Simulation summary

Q: What does MACE-MPA-0 (machine-learned potential) give for HfNiGa (P-62m, #189) (+3% [0001] uniaxial strain)?
A: The energy relative to the unstrained cell is 2.488 meV/atom and the uniaxial stress, positive in tension is 1.603 GPa.

Q: What does PET-OMat-S (machine-learned potential) give for In$_2$SSe$_2$ (Immm, #71)?
A: The energy of formation is -0.43 eV per atom.

Task: estimate the r²SCAN result for MgIrNiGa (F-43m, #216).
Answer: elastic constant C44 99.92 GPa and Poisson's ratio (Hill average) 0.366

Task: estimate the GLLB-SC result for 2H-ScCuO$_2$ (P6$_3$/mmc, #194) (+3.6% shear, axes [1-100] and [11-20]).
Answer: computed smallest direct gap 4.676 eV
As measured, unstrained ScCuO2 (3-layer polytype, R-3m) has an optical gap of 3.88 eV (powder, UV-vis absorption spectra).

Task: estimate the vdW-DF2 result for Sr4Sb2O (I4mm).
Answer: lowest optical phonon at the zone centre (negative if imaginary) 46.90 cm⁻¹

Task: estimate the HLE17 result for Ti3Pt3Ge2Si (Imm2) (remark: doubtful).
Answer: mean electron mass 0.53 electron masses

Q: What does GGA-PBEsol give for Sn$_4$S$_3$Te (Amm2, #38) (under biaxial strain of +1.6% in the (100) plane)?
A: The volume is 26.2 Å³ per atom.

Q: What does r2SCAN+D3(BJ) give for SnPt$_3$S$_8$ (C2/m, #12)?
A: The density is 6.670 g/cm³, the mean distance to the nearest neighbour is 2.403 Å, the lattice constant a is 10.84 Å, the lattice constant b is 7.146 Å, the lattice constant c is 6.174 Å and the β of the conventional cell is 90.14 °.

Q: What does HSEsol give for palladium monotelluride (Fm-3m, #225)?
A: The density of states within about 0.2 eV of the Fermi level is 0.474 states/eV per atom, the mean Fermi velocity is 12.07 10⁵ m/s and the energy relative to the P63/mmc structure is 90.73 meV/atom.

Q: What does r²SCAN give for Fe3Co2Pt (P-3m1)?
A: The density of states within about 0.2 eV of the Fermi level is 0.911 states/eV per atom, the spin polarisation near the Fermi level is -70.89 % and the largest spin moment on one atom is 3.144 μB.

Q: What does HSE give for NpNi$_2$ (R-3m, #166)?
A: The density of states within about 0.4 eV of the Fermi level is 0.403 states/eV per atom and the largest spin moment on one atom is 3.435 μB.

Q: What does LAK give for Pd$_3$InSn$_2$ (P-6m2, #187) (pressure: 3 GPa)?
A: The density of states within about 0.2 eV of the Fermi level is 0.415 states/eV per atom.